Computed values

DFT-PBEsol run on Rh3Pt2Co2 (Cm, #8) finished: volume = 13.3 Å³ per atom
rVV10 run on MnS5F (P1, #1) (remark: doubtful: a label or description may not fit the structure that was computed) finished: volume = 20.2 Å³ per atom
PET-OMat-S (machine-learned potential) run on ordered AlP0.6Sb0.4 (Imm2, #44) finished: volume = 24.2 Å³ per atom
DFT-PBEsol run on Zn2SrK2Se2S2 (Cm, #8) finished: volume = 26.1 Å³ per atom
PET-OMat-S (machine-learned potential) run on Y4SiPSe2 (P2/m) finished: volume = 24.1 Å³ per atom
DFT-r2SCAN run on Al3Ga2BSb5As (Cm, #8) finished: volume = 26.2 Å³ per atom
DFT (LDA) run on AlCuNi (Cmcm, #63) finished: volume = 11.3 Å³ per atom
DFT-r2SCAN run on Ba3As2O2Se6 (P-3m1) finished: volume = 29.3 Å³ per atom
DFT-PBEsol run on TiHfGe (I4/mmm, #139) finished: volume = 17.2 Å³ per atom
rVV10 run on CaOCl (C2/m, #12) finished: volume = 19.5 Å³ per atom
r²SCAN+rVV10 run on Co2TiZrGe2 (Cm, #8) finished: volume = 14.6 Å³ per atom
SG4 run on ordered Sr2Al2.5Ga0.5 (Amm2, #38) finished: volume = 29.0 Å³ per atom
DFT-r2SCAN run on Zn2Ir2B (P4/mbm, #127) finished: volume = 13.3 Å³ per atom [experiment: Zn2Ir2B (Cmcm): volume = 12.73 Å³/atom (diffraction)]
DFT-PBEsol run on InAl2Cu9 (Immm, #71) finished: volume = 12.5 Å³ per atom
DFT-HSE06 run on Cu2MgSrSi2 (C2/m, #12) finished: volume = 18.5 Å³ per atom
DFT-r2SCAN run on Ru2YCP (Cmcm, #63) finished: volume = 14.6 Å³ per atom
PET-OMat-S (machine-learned potential) run on Zn5MgCd2Te8 (Cm, #8) finished: volume = 31.7 Å³ per atom
r²SCAN+rVV10 run on Sn2MoHfSe8 (C2/m, #12) finished: volume = 25.1 Å³ per atom
DFT-r2SCAN run on Hg2Mg2SeTe3 (Pm, #6) finished: volume = 32.8 Å³ per atom
PET-OMat-S (machine-learned potential) run on Cd2GaZr5 (I4/mcm, #140) finished: volume = 21.7 Å³ per atom
DFT-PBEsol run on SrMg2Y (P4/mmm) finished: volume = 30.5 Å³ per atom
DFT-PBEsol run on Ni3CuCs4As4 (P1, #1) finished: volume = 29.2 Å³ per atom
DFT-PBEsol run on Cu2Al2Rh (P4/m, #83) finished: volume = 12.8 Å³ per atom
rVV10 run on CaSr3S2Cl4 (Pm, #6) finished: volume = 28.6 Å³ per atom